Computed values

monoclinic SrH2PbO2Cl2 [Cm, no. 8] was studied in HSE06, where its calculated band-gap energy equals 4.65 eV.

Within GFN1-xTB (tight binding), Al2In2NP3 [Cm] is found to have a maximum zone-centre vibrational frequency of the computational cell of 426.4 1/cm and an energy of mixing ΔE_mix (reference states: In4NP3 and Al4NP3, both in space group Cm) of -184.1 meV/atom.

Within r2SCAN, orthorhombic NaLi2Bi intermetallic [Immm, no. 71] is found to have a formation enthalpy of -0.60 eV per atom.

HgHfBr6 [R-3] was studied in r2SCAN, where its lowest zone-center optical phonon frequency (negative if imaginary) equals 22.91 1/cm, its mean electronic dielectric constant ε_∞ equals 5.177 and its direction-averaged n(0) equals 2.275.

Within PET-MAD-S 1.6 (machine-learned potential), tetragonal Sr5SSe4 [I4/mmm, no. 139] (at 1 gigapascals) (remark: without LO-TO splitting) is found to have a top zone-centre optical mode of 246 1/cm.

trigonal zirconium vanadium molybdenum nitride Zr2VMo3N6 [P312, no. 149] was studied in HSE06, where its calculated band-gap energy equals 0.00 eV.

Within PBEsol, orthorhombic Ta4NbW intermetallic [Amm2, no. 38] is found to have a mean atomic volume of 17.2 Å3/atom.

orthorhombic scandium molybdenum nitride ScMoN3 [Ama2, no. 40] (under biaxial strain of +4.5% in the (100) plane) was studied in DD-RSH-CAM, where its calculated direct gap E_g,dir equals 2.587 eV.

orthorhombic gallium scandium indium nitride GaScIn2N4 [Cmmm, no. 65] was studied in HSE06, where its calculated direct gap E_g,dir equals 1.986 eV.

trigonal titanium indium nitride Ti6In2N [P-3m1, no. 164] was studied in r²SCAN+D3(BJ)-ATM, where its mean atomic volume equals 16.0 Å3/atom.

phenacite-type germanium(IV) nitride (under biaxial strain of -1% in the (10-10) plane) was studied in PBEsol (remark: without LO-TO splitting), where its top zone-centre optical mode equals 905 1/cm. When unstrained Ge3N4 (Fd-3m) is measured, the highest zone-centre phonon is 856 cm⁻¹ (powder, Raman spectroscopy).

monoclinic scandium indium yttrium nitride Sc2InYN4 [C2/m, no. 12] was studied in vdW-DF, where its calculated band-gap energy equals 1.01 eV.

Within PBEsol, orthorhombic IrPTe [Pca2_1, no. 29] (remark: without LO-TO splitting) is found to have a top zone-centre optical mode of 399 1/cm.

cubic Hf2NiIr intermetallic [Fm-3m, no. 225] was studied in r2SCAN, where its mean atomic volume equals 16.6 Å3/atom.

tetragonal Hf2MoAu intermetallic [P4/mmm, no. 123] was studied in r²SCAN+SOC, where its formation enthalpy equals -0.41 eV per atom.

AlGa2B2P5 [Imm2] was studied in PBEsol, where its bulk modulus equals 106 GPa.

Within MS-PBEl, Ru (ruthenium metal) (uniaxial [1-100] strain of +2%) is found to have a calculated band-gap energy of 0.00 eV. In the lab, unstrained Ru (hexagonal, P63/mmc) shows a band gap of 0 eV (a metal, no gap).

tetragonal Cu2AlBS4 [I-4, no. 82] was studied in r2SCAN, where its lowest zone-center optical phonon frequency (negative if imaginary) equals 90.87 1/cm.

trigonal rubidium silver hafnium fluoride RbAgHfF6 [P312, no. 149] was studied in LDA, where its formation enthalpy equals -3.25 eV per atom.

Within PBEsol, hexagonal Co4PtNi intermetallic [P6/mmm, no. 191] (at 9 gigapascals) is found to have a density of states within about 0.2 eV of the Fermi energy of 1.041 states/eV per atom, an electron spin polarization in an energy window around E_F of -74.46 % and a largest atomic spin magnetic moment of 1.747 μB.

Within AM05, SrCaAlNbO6 [F-43m] is found to have a calculated band-gap energy of 3.03 eV.

Within HSE06+D3(BJ), monoclinic aluminum hafnium nitride Al2HfN2 [C2/m, no. 12] is found to have a mean atomic volume of 11.0 Å3/atom.

monoclinic Na2Ge2O5 (sodium digermanate) [C2/m, no. 12] (same cell size and shape as Na2Ti2O5) was studied in HSE06, where its calculated band-gap energy equals 2.47 eV.

Within WC, cubic Nb3Rh intermetallic [Pm-3n, no. 223] (under biaxial strain of +2% in the (111) plane) is found to have a calculated band-gap energy of 0.00 eV. When unstrained Nb3Rh (Pm-3n) is measured, the band gap is 0 eV (a metal, no gap).